First-principles data

When CuInAl4S8 in F-43m is calculated with r2SCAN meta-GGA, the shear modulus is 44 GPa and the Young's modulus is 114 GPa.

We ran r2SCAN meta-GGA on Nb3Sb2Te5 in I-43m and found that its shear modulus is 70 GPa and its Young's modulus is 170 GPa.

We ran r²SCAN+rVV10 on Tb3As2S in C2/m and found that its shear modulus is 61 GPa and its Young's modulus is 150 GPa.

We ran r2SCAN meta-GGA on YMn2O6 in P-31m and found that its shear modulus is 60 GPa and its Young's modulus is 160 GPa.

When HfZr2Ge2 in P4/mbm is calculated with r2SCAN meta-GGA, the shear modulus is 89 GPa and the Young's modulus is 218 GPa.

We ran r2SCAN meta-GGA on In2SbP in I-42d and found that its shear modulus is 28 GPa and its Young's modulus is 71 GPa.

When CaRhSn2 in Cmcm is calculated with r2SCAN meta-GGA, the shear modulus is 39 GPa and the Young's modulus is 99 GPa.

We ran r2SCAN meta-GGA on SrFeIrO6 in P312 and found that its shear modulus is 45 GPa and its Young's modulus is 119 GPa.

We ran r2SCAN meta-GGA on LiPu4Ir3 in Im-3m and found that its shear modulus is 31 GPa and its Young's modulus is 86 GPa.

We ran r2SCAN meta-GGA on ReRu in P-6m2 and found that its shear modulus is 207 GPa and its Young's modulus is 524 GPa.

We ran r2SCAN meta-GGA on Ca2PtGe3 in P6/mmm and found that its shear modulus is 45 GPa and its Young's modulus is 112 GPa.

When ScPd5Te in P4/mmm is calculated with r2SCAN meta-GGA, the shear modulus is 43 GPa and the Young's modulus is 116 GPa.

When Cu3InTe4 in P-4m2 is calculated with r²SCAN+rVV10, the shear modulus is 14 GPa and the Young's modulus is 40 GPa.

When Ca2BiMnO6 in P21/c is calculated with r2SCAN meta-GGA, the shear modulus is 70 GPa and the Young's modulus is 181 GPa.

We ran r²SCAN+rVV10 on Ag2HgGeTe4 in I-4 and found that its shear modulus is 14 GPa and its Young's modulus is 37 GPa.

When Ca3PdSi3 in Cmcm is calculated with r2SCAN meta-GGA, the shear modulus is 44 GPa and the Young's modulus is 109 GPa.

We ran r²SCAN+rVV10 on CuHg2GaTe4 in I-42m and found that its shear modulus is 18 GPa and its Young's modulus is 49 GPa.

When V6CoNi in Pm-3 is calculated with r2SCAN meta-GGA, the shear modulus is 110 GPa and the Young's modulus is 283 GPa.

When Fe5Ni7 in P4/mmm is calculated with r2SCAN meta-GGA, the shear modulus is 95 GPa and the Young's modulus is 245 GPa.

When Lu2AsTe in R-3m is calculated with r2SCAN meta-GGA, the shear modulus is 50 GPa and the Young's modulus is 123 GPa.

Experiment gives CdSe (F-43m) a Young's modulus of 53 GPa (film, on GaSb (211)B substrate, nanoindentation). Experiment gives CdSe (P63mc) a shear modulus of 15.3 GPa. We ran r2SCAN meta-GGA on zinc-blende CdSe in F-43m and found that its shear modulus is 15 GPa and its Young's modulus is 42 GPa.

We ran DFT (PBEsol) on Sc3Ge4 in Cmcm and found that its shear modulus is 58 GPa and its Young's modulus is 144 GPa.

We ran r2SCAN meta-GGA on CaGeN in C2/m and found that its shear modulus is 39 GPa and its Young's modulus is 98 GPa.

We ran r2SCAN meta-GGA on Tm3Ir in Pnma and found that its shear modulus is 27 GPa and its Young's modulus is 72 GPa.

When Sc4Ni3Al16 in P4/mmm is calculated with r2SCAN meta-GGA, the shear modulus is 69 GPa and the Young's modulus is 169 GPa.

When VFe3Si2 in P-3m1 is calculated with r2SCAN meta-GGA, the shear modulus is 143 GPa and the Young's modulus is 357 GPa.

We ran r2SCAN meta-GGA on CuGe2As3 in Cc and found that its shear modulus is 43 GPa and its Young's modulus is 107 GPa.

We ran r2SCAN meta-GGA on HfB12 in Fm-3m and found that its shear modulus is 215 GPa and its Young's modulus is 497 GPa.

When AlSb (F-43m) is measured, the shear modulus is 31.9 GPa and the Young's modulus is 83 GPa (polycrystal, 298 K). We ran r²SCAN+rVV10 on wurtzite AlSb in P63mc and found that its shear modulus is 31 GPa and its Young's modulus is 80 GPa.

We ran r2SCAN meta-GGA on HfCd in P4/nmm and found that its shear modulus is 39 GPa and its Young's modulus is 102 GPa.

When YInTe2 in R-3m is calculated with r2SCAN meta-GGA, the shear modulus is 21 GPa and the Young's modulus is 51 GPa.

We ran r2SCAN meta-GGA on YFe10Si2 in C2/m and found that its shear modulus is 65 GPa and its Young's modulus is 168 GPa.